Simulation summary

Compound  Space group  System  Theory  Theoretical band gap [eV]  expt.
Ga2PAs  P3m1  -  DFT (PBEsol)  0.82  Ga2PAs (alloy, F-43m): band gap 2.0 eV (300 K)
PbSrTi2O6  Fm-3m  -  PBEsol0  3.83  Pb0.5Sr0.5TiO3 (alloy): optical gap 3.55 eV (film)
ordered Cd0.5Zn0.5Te  No. 8  (001) in-plane biaxial strain of -3%  HSE06@PBE  1.63  -
Li2MnN2  No. 164  -  optB86b-vdW+U  0.83  -
PbHgS2  No. 156  -  DFT (PBEsol)  0.68  -
ordered Sc0.5In0.5N  No. 123  +1% uniaxial deformation along [001], cell otherwise fixed  DFT (PBEsol)  0.42  -
Co2RhAl  Immm  -  DFT (PBEsol)  0.00  -
BaCa2Ti3O9  No. 65  at p = 4.5 GPa  r2SCAN meta-GGA  2.29  -
Pb2Bi2Se5  No. 164  (0001) in-plane biaxial strain of +2%  HSE06@PBE  0.73  -
ZrPt3Se8  No. 12  -  DFT (PBE)  0.00  -
RuNiGe4  No. 166  fixed RuNiSi4 cell  DFT (PBE)  0.00  -
chalcopyrite CuGaTe2  -  -  PBE0  1.93  band gap 1.2 eV
ordered In0.5Ga0.5N  No. 156  -  B3LYP  1.83  In0.5Ga0.5N (alloy, wurtzite, P63mc): band gap 1.75 eV (film, 295 K, optical absorption)
monoclinic GaAlO3  No. 12  (001) in-plane biaxial strain of +1.5%  DFT (PBE)  3.20  GaAlO3 (alloy, R-3c): band gap 6.45 eV (film, XPS energy-loss onset)
NbMoCN  Pmm2  -  DFT (PBE)  0.00  -
In2Ga2AlAs5  No. 160  -1% axial strain in the [1-100] direction  DFT (PBE)  0.00  -
Sr2AlTaO6  P4/mmm  +1% uniaxial strain along [100]  vdW-DF-cx  1.10  -
ZnIn2O4  Pnma  at 1.5 GPa  HSE06@PBE  2.16  -
B5N3As2  No. 44  -  r2SCAN meta-GGA  0.00  -
Al3P2As  P3m1  +1% uniaxial strain along [0001], other dimensions held  HSE06@PBE  2.26  -
KHgSb  No. 194  -  HSE03  0.00  band gap 0.2 eV (roughly, an indirect gap, at 10 K, by angle-resolved photoemission, on a single crystal)
NaAgGeS3  No. 4  -  PBE+D3(BJ)  1.43  -
SrHfO3  No. 127  -0.75% axial strain in the [110] direction  DFT (PBEsol)  3.61  unstrained SrHfO3 (cubic perovskite, Pm-3m): band gap 6.1 eV
Sn2GeSi3N8  No. 6  (010) in-plane biaxial strain of -2%  DFT-LDA  2.14  -